First-principles data

- Mg$_2$Pb$_3$S$_3$Se$_2$ (space group R-3m), (11-20) slab, 4.0 Å film: HSE average distance from each atom to its closest neighbor 2.575 Å, slab thickness between the outermost nuclei 2.116 Å, closest atom–atom distance 2.459 Å
- Fe$_4$Co$_3$NiPt$_4$ intermetallic (space group Imm2): MACE-MPA-0 (machine-learned potential) isotropic aggregate V$_S$ 2.727 km s⁻¹, Debye temperature from elastic constants 384.9 K
- CdZn3Se4 (space group P-4m2), P substituting for Se (next to 4 Zn), 1 in 16: HSE theoretical largest E$_g$ near the Fermi energy 1.819 eV, theoretical electronic gap between occupied and empty levels 0.000 eV [measured: CdZn3Se4 (alloy, F-43m): band gap = 2.46 eV (film, 15 K, photoluminescence)]
- yttrium tungsten carbide (YWC$_2$) (space group Pnma): r²SCAN unit-cell parameter a 5.721 Å, b-axis length 3.379 Å, c 10.77 Å, ρ$_{calc}$ 9.465 g/cc, average distance from each atom to its closest neighbor 2.149 Å, closest atom–atom distance 2.023 Å
- MoReSn2S8 (space group P1): LDA average DOS within approximately ±0.4 eV of the Fermi level 0.353 states/eV per atom
- AgCu5Zn4 (space group P4/mmm), (101) surface, 5.7 Å film: SevenNet-0 (machine-learned potential) surface energy σ 1.26 J m-2
- alpha-B (space group R-3m), Mn$_\text{B}$ defect (6-fold site), 1 in 48: GW (G0W0@r²SCAN) theoretical largest E$_g$ near the Fermi energy 0.571 eV, theoretical electronic gap between occupied and empty levels 0.571 eV [measured: undoped B (β-rhombohedral, R-3m): band gap = 1.56 eV (intrinsic, approximate)]
- Ti4VGe3 (space group I4/mcm): GGA-PBEsol average DOS within approximately ±0.4 eV of the Fermi level 0.873 states/eV per atom
- ordered Cd$_{0.4}$Zn$_{0.6}$S (space group Cm), V$_\text{Cd}^{0}$ defect (site 1 of 2), 30-atom cell: GGA-PBEsol (remark: doubtful: the moment doesn't fit the electron count, so bands are partly filled on this k-mesh) total spin moment per cell 0.600 Bohr magnetons, max. atomic spin moment m$_s$ 0.103 Bohr magnetons
- TaCoNi$_2$ intermetallic, (100) thin film, about 7 Å thick: r²SCAN E$_{vac}$ − E$_F$ 4.53 eV
- MnFe$_2$Co$_3$Ni$_6$ intermetallic (space group P2/m), Ag$_\text{Fe}$ defect, 1 in 4: GGA-PBEsol substitution energy 1.58 eV
- RbTlTaSBr$_5$ (space group Imm2): r²SCAN Tl$_2$TaSBr$_5$–Rb$_2$TaSBr$_5$ mixing energy (I4mm endmembers as reference) 1.028 meV/atom
- Ga7AlP8 (space group Cm), B substituting for Ga (site 2 of 7), 7.14% B: revPBE0 theoretical largest E$_g$ near the Fermi energy 2.106 eV, theoretical electronic gap between occupied and empty levels 2.106 eV
- Sn4Si4C5Ge3 (space group P1), Al substituting for Si (site 2 of 4), 1 in 8: GGA-PBEsol average DOS within approximately ±0.4 eV of the Fermi level 0.128 states/eV per atom
- W2V2S7Se (space group Cm), neutral W vacancy (next to 5 S and 1 Se), 24-atom cell, from the pure elements: rVV10 (remark: doubtful: it relaxed to a cell whose proportions differ from the given one's by over 8%) defect formation energy 4.89 eV
- MgAgInSeS$_2$ (space group Cm): r²SCAN m$_e$* 0.18 m_e
- Fe$_5$Pd$_7$ intermetallic (space group C2/m), (100) slab, 13.2 Å film: r²SCAN+rVV10 E$_{vac}$ − E$_F$ 4.37 eV
- BaNi2Ge (space group R-3m): MACE-MPA-0 (machine-learned potential) bulk elastic modulus 55 GPa
- Rb2NbBr4I2 (space group I4/mmm), neutral Rb vacancy, 36-atom cell: HSE (remark: doubtful: a missing or small moment may come from starting with too little spin, or none) average DOS within approximately ±0.4 eV of the Fermi level 0.444 states/eV per atom
- Mg$_5$Bi intermetallic (space group P-62m): HSE theoretical band gap 0.00 eV
- ScAlO$_3$ perovskite (space group Pnma), Ta$_\text{Al}$ defect, 12.5% Ta: HSE theoretical largest E$_g$ near the Fermi energy 4.131 eV, theoretical electronic gap between occupied and empty levels 1.746 eV, total spin moment per cell 2 Bohr magnetons, max. atomic spin moment m$_s$ 0.713 Bohr magnetons
- Li$_2$TeI$_6$, Li$_\text{Te}^{0}$ defect in a sheet, 63-atom cell, from the pure elements: MACE-MPA-0 (machine-learned potential) defect formation energy 0.00 eV
- ScTiCo$_2$ intermetallic (space group P4/mmm), (110) slab, 4.2 Å film: PBEsol+SOC (remark: doubtful: it includes the strain energy of another functional's geometry) surface energy σ 1.84 J m-2
- Mg2SiGeO6 (space group P1), neutral Mg vacancy (4-fold site), 30-atom cell: BLYP theoretical largest E$_g$ near the Fermi energy 0.699 eV, theoretical electronic gap between occupied and empty levels 0.699 eV
- Y$_2$Ag$_2$Sn intermetallic (space group P4/mbm): HSE (remark: doubtful: it includes the strain energy of another functional's geometry) ΔH$_f$ -0.49 eV per atom
- tetragonal CsSrCl$_3$, (100) slab, 7.8 Å film: HSE surface energy σ 0.21 J m-2
- La8As3Se5 (space group R-3m): r²SCAN average DOS within approximately ±0.4 eV of the Fermi level 0.471 states/eV per atom
- CdHg3BeSTe4 (space group Pm): r²SCAN (remark: doubtful: the k-mesh, or the interpolation on it, may be too coarse) unit-cell parameter a 7.632 Å, c 18.40 Å, β (conventional cell) 97.79 degrees
- Ni$_3$GeSe$_4$ (space group I-42m), (100) slab, 5.4 Å film: HISS average DOS within approximately ±0.2 eV of the Fermi level 0.379 states/eV per atom
- Ba$_2$MgZn$_3$Ga$_4$ intermetallic (space group C222): GGA-PBEsol average DOS within approximately ±0.4 eV of the Fermi level 0.529 states/eV per atom
- Al$_4$NP$_2$As (space group Pmm2): HLE17 theoretical largest E$_g$ near the Fermi energy 1.476 eV, theoretical electronic gap between occupied and empty levels 1.476 eV
- Ca4SbTe2Br (space group Cccm): r²SCAN ρ$_{calc}$ 4.015 g/cc, average distance from each atom to its closest neighbor 3.126 Å, unit-cell parameter a 8.990 Å, b-axis length 12.62 Å, c 8.999 Å, avg. distance from Sb to its 6 NNs 3.105 Å